Simulation summary

Formula & Symmetry & Functional & Remark & Calculated energy band gap [eV] & experimental value \\
\hline
ScSbO$_{3}$ & R$\bar{3}$ & DD-r²SCANH with spin-orbit coupling & - & 5.14 & - \\
S$_{3}$O$_{9}$ & R3m & HSE & - & 7.52 & - \\
Na5Li(C2O4)3 & P-1 & HSE & - & 4.90 & - \\
NdSm$_{2}$Ta$_{3}$O$_{12}$ & P2$_{1}$/c & r²SCAN & 4f levels left out & 4.16 & - \\
BaPt$_{3}$O$_{6}$ & Cmmm & r²SCAN & - & 0.00 & - \\
W2SbAs3S4 & Pc & HSE06+D3 & - & 0.88 & - \\
CsIn$_{4}$As$_{3}$Se$_{2}$ & P4$_{2}$/mmc & r²SCAN+rVV10 & - & 0.61 & - \\
LiSiB6 & Cmce & HSE & - & 2.36 & - \\
Cd$_{2}$NF & I4$_{1}$/amd & HSE & - & 0.00 & Cd2NF (alloy, Fm-3m): optical gap 2.48 eV (298 K, UV-vis diffuse reflectance) \\
Rb2AgVSe4 & Fddd & HSE & - & 1.55 & - \\
Mg$_{3}$AsN & P6$_{3}$/mmc & HSE & - & 1.88 & - \\
bixbyite In$_{2}$O$_{3}$ & Ia$\bar{3}$ & DD-r²SCANH with spin-orbit coupling & - & 3.50 & optical gap 3.75 eV (undoped) \\
Sr$_{3}$SnH$_{2}$ & Cmcm & HSE & - & 0.56 & - \\
Ag20Bi3RhF32 & I-42m & HSE & - & 2.35 & - \\
Ag2PbZnS4 & I-4 & HSE & - & 0.65 & - \\
Bi$_{10}$MnTe$_{7}$ & P$\bar{3}$m1 & r²SCAN+rVV10 & - & 0.00 & - \\